Simulation summary

GGA-PBEsol gives Cd<sub>2</sub>Zn<sub>2</sub>S<sub>3</sub>Te [R3m, No. 160] (remark: without LO-TO splitting) a maximum zone-center phonon frequency (no LO-TO splitting) of 325 cm-1.
r²SCAN predicts that ZrIrP [F-43m, No. 216] (remark: without LO-TO splitting) has a maximum zone-center phonon frequency (no LO-TO splitting) of 254 cm-1.
In the lab, unstrained HfSiO4 (I41/amd) shows a highest zone-centre phonon of 1022 cm⁻¹ (powder, Raman spectroscopy). r²SCAN predicts that hafnium silicate [I4<sub>1</sub>/amd, No. 141] ((100) biaxial strain, ε = +1%) (remark: without LO-TO splitting) has a maximum zone-center phonon frequency (no LO-TO splitting) of 1004 cm-1.
r²SCAN gives MgZn4Te5 [I-4m2] (remark: without LO-TO splitting) a maximum zone-center phonon frequency (no LO-TO splitting) of 297 cm-1.
r²SCAN gives zinc metatitanate [P-1, No. 2] (+2% (001) biaxial strain, out-of-plane dimension fixed) (remark: without LO-TO splitting) a maximum zone-center phonon frequency (no LO-TO splitting) of 841 cm-1.
rVV10 predicts that VTeCl [C2/m, No. 12] (remark: without LO-TO splitting) has a maximum zone-center phonon frequency (no LO-TO splitting) of 321 cm-1.
GGA-PBEsol gives LiSn<sub>2</sub>Cl<sub>5</sub> [P1, No. 1] (remark: without LO-TO splitting) a maximum zone-center phonon frequency (no LO-TO splitting) of 272 cm-1.
r²SCAN gives Ge<sub>3</sub>SnO<sub>8</sub> [C2/m, No. 12] (remark: without LO-TO splitting) a maximum zone-center phonon frequency (no LO-TO splitting) of 828 cm-1.
HISS predicts that Au<sub>2</sub>AgGa<sub>2</sub> [P-3m1, No. 164] (remark: doubtful: it relaxed to a cell whose proportions differ from the given one's by over 8%; without LO-TO splitting) has a maximum zone-center phonon frequency (no LO-TO splitting) of 233 cm-1.
HSE predicts that NaLiCdO2 [C2/m] (+0.75% biaxial strain in the (001) plane) (remark: without LO-TO splitting) has a maximum zone-center phonon frequency (no LO-TO splitting) of 558 cm-1.
PET-OMat-S (machine-learned potential) gives TiV2MoO6 [R3] (-2.4% biaxial strain in the (11-20) plane) (remark: without LO-TO splitting) a maximum zone-center phonon frequency (no LO-TO splitting) of 641 cm-1.
PET-MAD-S 1.6 (machine-learned potential) predicts that Ti2SnN [R-3m] (remark: without LO-TO splitting) has a maximum zone-center phonon frequency (no LO-TO splitting) of 520 cm-1.
HISS gives Sc2S [P4/nmm] (+1.5% biaxial strain in the (100) plane) (remark: without LO-TO splitting) a maximum zone-center phonon frequency (no LO-TO splitting) of 333 cm-1.
GGA-PBEsol predicts that Rb<sub>2</sub>HfCl<sub>2</sub>I<sub>4</sub> [C2/m, No. 12] (-0.5% uniaxial deformation along [100]) (remark: without LO-TO splitting) has a maximum zone-center phonon frequency (no LO-TO splitting) of 291 cm-1.
GGA-PBEsol gives cesium hydrosulfide [P2<sub>1</sub>/m, No. 11] ((010) biaxial strain, ε = -1%) (remark: without LO-TO splitting) a maximum zone-center phonon frequency (no LO-TO splitting) of 2572 cm-1.
GGA-PBEsol predicts that NaGaAs [C2/m] (-3% biaxial strain in the (001) plane, other dimensions held) (remark: without LO-TO splitting) has a maximum zone-center phonon frequency (no LO-TO splitting) of 277 cm-1.